Simulation summary

Within DFT (PBEsol), K<sub>4</sub>NaLiB<sub>2</sub>P<sub>4</sub> (space group Cm, No. 8) is found to have a mean electron mass of 0.92 m_e.
Within HSE06+D3, Kr (space group Fm-3m) is found to have a calculated smallest direct gap of 8.650 eV and a median energy of the optical transitions of 14.26 eV. In the lab, Kr (solid, Fm-3m) shows a band gap of 11.61 eV.
MoRu (space group R-3m, No. 166) was studied in rSCAN, where its volume equals 14.6 Å³/atom.
Mg<sub>2</sub>CdZn<sub>4</sub>O<sub>7</sub> (space group R3m, No. 160) was studied in MACE-MPA-0 (machine-learned potential), where its lowest optical phonon at the zone centre (negative if imaginary) equals 38.12 cm⁻¹.
LuScNb<sub>2</sub>Si<sub>2</sub> (space group Ima2, No. 46) was studied in r2SCAN meta-GGA, where its density equals 6.698 g/cm³, its mean distance to the nearest neighbour equals 2.761 Å, its lattice constant a equals 7.508 Å, its lattice constant b equals 8.192 Å and its lattice constant c equals 14.89 Å.
Within HSE06+D3, C8H16N2O8S2 (space group P-1) is found to have a lattice constant a of 5.253 Å, a lattice constant b of 6.540 Å, a lattice constant c of 10.40 Å, a density of 1.693 g/cm³, a mean distance to the nearest neighbour of 1.142 Å and a shortest distance from H to its first shell of neighbours of 1.024 Å. Measurements on C8H16N2O8S2 (P-1) find a = 5.275, b = 6.651, c = 10.44 Å (single crystal, 295 K, single-crystal X-ray diffraction, on the paper's own axes).
ScLaSe3 (space group P21/m) was studied in HSE06 hybrid DFT, where its calculated smallest direct gap equals 1.672 eV, its hole mass (harmonic mean over directions) equals 0.401 m_e, its shear modulus (Hill average) equals 22.27 GPa, its Young's modulus (Hill average) equals 57.88 GPa, its Poisson's ratio (Hill average) equals 0.300 and its longitudinal speed of sound in a polycrystal equals 3.903 km/s.
CNb<sub>2</sub> (space group P-3m1, No. 164) was studied in r2SCAN meta-GGA, where its density of states within about 0.2 eV of the Fermi level equals 0.334 states/eV per atom and its mean Fermi velocity equals 3.489 10⁵ m/s.
Within r2SCAN meta-GGA, TaW<sub>4</sub>Cr<sub>4</sub> (space group I4/mmm, No. 139) (+2% (001) biaxial strain) is found to have a density of states within about 0.2 eV of the Fermi level of 0.493 states/eV per atom and a mean in-plane stress, positive in tension of 9.875 GPa.
Ni<sub>12</sub>AlP<sub>3</sub> (space group P4/mmm, No. 123) (-1.6% (100) biaxial strain) was studied in r2SCAN meta-GGA, where its lattice constant c equals 13.67 Å, its density equals 8.296 g/cm³, its mean distance to the nearest neighbour equals 2.382 Å, its shortest distance from Ni to its first shell of neighbours equals 2.322 Å, its longest distance from Ni to its first shell of neighbours equals 2.530 Å and its strain normal to the (100) plane equals 1.731 %.
YAgO<sub>2</sub> (space group P6<sub>3</sub>/mmc, No. 194) was studied in GW (G₀W₀@PBE), where its calculated band gap equals 4.14 eV.
Co6BPb2 (space group P-62m) was studied in vdW-DF-cx (remark: doubtful: it includes the strain energy of another functional's geometry), where its energy of formation equals 0.29 eV/atom.
Within BLYP, Cs<sub>2</sub>NaMnH<sub>6</sub> (space group P-3m1, No. 164) (120° spin-spiral state) is found to have a net moment of 0.00 μB/atom.
Within WC, BaCuO<sub>2</sub> (space group Cmmm, No. 65) (under uniaxial strain of +1.6% in the [010] direction) is found to have an energy relative to the unstrained cell of 2.661 meV/atom and a uniaxial stress, positive in tension of 3.496 GPa.
Within DFT (PBEsol), Y<sub>2</sub>CrAlO<sub>6</sub> (space group P4/mmm, No. 123) (remark: not the ground state; without LO-TO splitting) is found to have a top optical phonon of 844 cm-1.
Within optB88-vdW, C<sub>14</sub>H<sub>12</sub>F<sub>12</sub>I<sub>2</sub>N<sub>2</sub> (space group P-1, No. 2) (pressurized to 6 GPa) (remark: doubtful) is found to have a mean electron mass of 5.32 m_e.